Simulation summary

| compound | space group | system | expt. | method | volume [Å³ per atom] |
|---|---|---|---|---|---|
| TaCo2Al | P4/mmm | - | - | r2SCAN | 12.6 |
| MoRh | P4/mmm, no. 123 | - | - | PET-OMat-S (machine-learned potential) | 14.7 |
| bromellite (BeO) | - | - | volume 6.90 Å³/atom (diffraction) | PBEsol | 6.8 |
| Ca2CuInS4 | I-42m | - | - | PBEsol | 25.1 |
| CaHgBr<sub>2</sub> | R-3m, no. 166 | - | - | WC | 36.4 |
| CuIn3Sb2Te2 | P-4m2 | -3% uniaxial strain along [100] | - | HISS | 31.8 |
| Hf<sub>2</sub>SnS<sub>3</sub>Se<sub>3</sub> | P3m1, no. 156 | (0001)-plane biaxial strain: -3% | - | vdW-DF-C09 | 22.0 |
| BaTiS<sub>3</sub> | P4mm, no. 99 | - | BaTiS3 (P63/mmc): volume 22.92 Å³/atom (diffraction) | r2SCAN+D3(BJ) | 22.2 |
| Zn<sub>4</sub>CuSi | P4/mmm, no. 123 | - | - | PET-OMat-S (machine-learned potential) | 16.5 |
| Ti<sub>2</sub>N | P-3m1, no. 164 | - | Ti2N (I41/amd): volume 12.58 Å³/atom (diffraction) | TM | 12.3 |
| w-BAs | - | at p = 4 GPa | BAs (F-43m) at ambient pressure: volume 13.63 Å³/atom (diffraction) | PET-OMAD-S+D3(BJ) (machine-learned potential) | 13.0 |
| Sn<sub>5</sub>Ge<sub>4</sub>C<sub>3</sub> | Cm, no. 8 | - | - | HSE06 | 20.8 |